First-principles data

At the HSE06@PBE level, Ga6P5As [R3, rhombohedral] shows a calculated bandgap of 1.9 eV.
At the PBE0+D3(BJ) level, Mg5S4Se [R3m] shows a calculated lowest direct bandgap of 4.308 eV.
According to DFT-PBE, Mo3Fe3Ge2 [Pmmm, orthorhombic] (-1.5% strain applied along the [100] axis) has a total magnetic moment per atom of 0.7 μB per atom.
At the DFT-PBE level, PbHg3Zn2S6 [P3m1, trigonal] (remark: doubtful: the gap is so narrow that the bands may be inverted) shows a me* of 0.09 mₑ.
Measurements on CsBr (Pm-3m) at ambient pressure find a band gap of 7.3 eV. According to GW (G0W0 from PBE), B2 CsBr (P = 1 GPa) has a calculated lowest direct bandgap of 6.676 eV.
At the PET-MAD-S 1.6 (machine-learned potential) level, Si5C2Ge2Sn [R3m, rhombohedral] shows a volume per atom of 17 Å³/atom.
At the WC level, a sheet of W3S4Se2 shows a calculated lowest direct bandgap of 1.715 eV.
When unstrained CuInS2 (I-42d) is measured, the band gap is 1.5 eV (optical absorption and thermoreflectance). According to DFT-PBE, roquesite (CuInS2) (biaxial ε∥ = -1%, (001) plane) has a calculated bandgap of 0.0 eV.